Simulation summary

1. Y2In2GaN5 in R-3m, -2.25% biaxial strain in the (10-10) plane, other dimensions held: HSE06 lowest optical phonon at the zone centre (negative if imaginary) 69.42 cm⁻¹
2. V3Mo in Cmcm, No. 63: BLYP density of states within about 0.2 eV of the Fermi level 1.373 states/eV per atom
3. Ta2WCo in Fm-3m, No. 225: PBEsol magnetic moment 0.24 μB/atom
4. Ba2Sc2O5 in P4/mmm, on the lattice of Ba2In2O5: PBEsol computed band gap 1.57 eV
5. HfZr3Ga4Sb4 in I4mm, No. 107: HSE06 formation energy -0.49 eV/atom
6. ScIn2N3 in Imm2, No. 44: PBEsol bulk modulus 139 GPa
7. RbScF2BrCl in I4/mmm, No. 139: r²SCAN+D3(BJ) static dielectric constant 6.9
8. Cd2B in P-3m1, No. 164: OFR2 formation energy 0.25 eV/atom
9. LiZnSbO4 in I-4, No. 82: HSE06 volume 14.2 Å³/atom
10. KNaTl2Cl4 in P2/m, No. 10: r²SCAN electron effective mass 0.72 m_e
11. Li2TaNb5O16 in P1: LDA (remark: doubtful: it includes the strain energy of another functional's geometry) formation energy -3.07 eV/atom
12. Cd2STe in Pmn21, No. 31, pressurized to 1.5 GPa: r²SCAN (remark: without LO-TO splitting) highest zone-center phonon 278 cm-1
13. Cd4Hg2S4TeSe in P1, No. 1: HSE06 computed band gap 1.11 eV
14. fluorite-type SnO2: MACE-MPA-0 (machine-learned potential) volume 11.0 Å³/atom [lab value: SnO2 (P42/mnm): volume = 11.92 Å³/atom (diffraction)]
15. Al5As4Sb in I-4, No. 82: r²SCAN (remark: without LO-TO splitting) highest zone-center phonon 350 cm-1
16. LuNbO4 in C2/m, No. 12: r²SCAN volume 14.8 Å³/atom
17. AgCuAl2S4 in I-42m, No. 121: HISS electron effective mass 0.26 m_e
18. HfZr2MoN4 in P-6m2: HSE06 volume 11.2 Å³/atom
19. GeHf2SiSb2 in P-4m2, No. 115, in the GeNb2SiSb2 lattice: PBEsol resistivity from phonons at 300 K (in the basal plane) 10.99 μΩ cm, resistivity from phonons at 300 K (along c) 37.23 μΩ cm, electron-phonon coupling constant λ 0.262, electrons' mean free path at 300 K 12.81 nm
20. CaAg3Ga2 in Cmmm, No. 65, -1% (001) biaxial strain: r²SCAN lattice constant a 5.248 Å, lattice constant b 9.653 Å, lattice constant c 4.548 Å, density 7.252 g/cm³, mean distance to the nearest neighbour 2.760 Å, shortest distance from Ag to its first shell of neighbours 2.721 Å
21. L12 TaRh3 in Pm-3m: HSE06 computed band gap 0.00 eV
22. WGe in P213, -4.5% uniaxial strain along [111]: HSEsol volume 14.7 Å³/atom
23. Cl3F in Cmc21, No. 36, pressurized to 4 GPa: PBEsol+D3 (remark: without LO-TO splitting) highest zone-center phonon 470 cm-1
24. TiN in Pm-3m, No. 221: HSE06 density of states within about 0.2 eV of the Fermi level 0.308 states/eV per atom, spin polarisation near the Fermi level -21.97 %, largest spin moment on one atom 0.408 μB